| crystal | symmetry | case | functional | remark | result | measured |
|---|---|---|---|---|---|---|
| tetragonal ordered In₀.₇₅Ga₀.₂₅S | I4̄2m, #121 | - | DFT-PBEsol | - | volumetric mass density 4.847 g/cc; mean NN distance 2.541 Å; a-axis lattice constant 7.672 Å; lattice parameter c 6.315 Å; average of the 2 shortest interatomic distances from the S site 2.395 Å | - |
| trigonal Ca₃Zr₂HfO₉ | P3̄m1, #164 | - | PW91 | - | calculated bandgap 3.3 eV | - |
| rhombohedral B₅P₃Sb₂ | R3m, #160 | - | DFT (LDA) | - | V/N 14 Å³ per atom | - |
| orthorhombic SnSi₃C₂Ge₂ | Cmm2, #35 | - | PBE+D3(BJ) | doubtful: it includes the strain energy of another functional's geometry | enthalpy of formation 0.3 eV/atom | - |
| orthorhombic BaCaTi₂O₆ | Amm2, #38 | - | mBJ | - | calculated min. direct gap 3.253 eV | - |
| hexagonal V₂Co₉Ni₃As₇ | P6̄, #174 | - | DFT-PBE | - | maximum spin magnetic moment on a single atom 2.080 Bohr magnetons | - |
| hexagonal Sc₆NiTe₂ | P6̄2m, #189 | - | DFT-PBEsol | - | a-axis lattice constant 7.685 Å; lattice parameter c 3.683 Å; volumetric mass density 5.144 g/cc; mean NN distance 2.819 Å; minimum first-shell coordination distance d_min of Ni 2.599 Å; d_max from Ni to its first coordination shell 2.599 Å | a = 7.741 Å (polycrystal, 295 K, powder X-ray diffraction) |
| CuZnO2 | P-6m2 | - | DFT-PBE | doubtful | net magnetization 0.0 μB/atom | - |
| Pr2CuO4 | I4/mmm | +3.6% shear strain between [100] and [001] | LDA (VWN) | - | mean density of states in a window of roughly ±0.2 eV centred on EF 2.574 states/eV per atom; spin polarization around the Fermi energy 97.36 %; maximum spin magnetic moment on a single atom 1.733 Bohr magnetons | unstrained Pr2CuO4 (I4/mmm): ordered moment 0.4 μB (for Cu, neutron scattering) |
| trigonal HfSiC₂ | P3m1, #156 | uniaxial strain ε = -2% along [0001] | AM05 | - | V/N 13 Å³ per atom | - |
| trigonal MgCdZnO₃ | P3m1, #156 | uniaxial strain ε = +1.5% along [11̄00] | PBE0 | - | calculated min. direct gap 3.173 eV | - |
| rhombohedral Ni₂OSe | R3̄m, #166 | - | revPBE | - | mean density of states in a window of roughly ±0.2 eV centred on EF 0.998 states/eV per atom; mean Fermi speed 2.468 10⁵ m/s | - |
| cubic Fe₃Ag | Pm3̄m, #221 | - | DFT-PBE | - | lowest optical phonon frequency at Γ (imaginary shown as negative) 175.8 cm^-1 | - |
| trigonal CoPt₂Si₆ | P3̄m1, #164 | - | TPSS | - | mean density of states in a window of roughly ±0.2 eV centred on EF 0.182 states/eV per atom | - |
| orthorhombic PdNiGeSi | Pmn2₁, #31 | - | DFT-PBE | - | calculated bandgap 0.0 eV | - |
| orthorhombic TaWC₂ | Pmm2, #25 | ε_biax = +1% in the (001) plane | DFT-r2SCAN | - | V/N 11 Å³ per atom | - |
| rhombohedral CuScF₄ | R3̄m, #166 | - | revPBE | - | V/N 13 Å³ per atom | - |
| hexagonal K₃Cl₂I | P6̄m2, #187 | - | MACE-MPA-0 (machine-learned potential) | - | lowest optical phonon frequency at Γ (imaginary shown as negative) 47.82 cm^-1 | - |
| monoclinic Ga₃Al₄P₂As₅ | Cm, #8 | - | DFT-PBEsol | - | minimum first-shell coordination distance d_min of As 2.442 Å; d_max from As to its first coordination shell 2.461 Å | - |
| Ti2SiGe | P2/m | - | DFT-PBEsol | - | minimum first-shell coordination distance d_min of Si 2.584 Å; d_max from Si to its first coordination shell 2.873 Å | - |
| orthorhombic TaVCN | Pmm2, #25 | uniaxial strain ε = +1.5% along [100] | DFT-PBE | - | V/N 10 Å³ per atom | - |
| monoclinic Cd₄SSeTe₂ | Pm, #6 | uniaxial strain ε = +1% along [010] | Stillinger-Weber (force field) | - | E(ε) − E(0) 0.597 meV atom⁻¹; uniaxial normal stress (compression negative) 0.655 GPa | - |
| SnGe | F-43m | - | DFT-PBE | - | V/N 30 Å³ per atom | - |
| cubic PtTe | Fm3̄m, #225 | - | WC | - | mean density of states in a window of roughly ±0.2 eV centred on EF 0.527 states/eV per atom; mean Fermi speed 11.34 10⁵ m/s | - |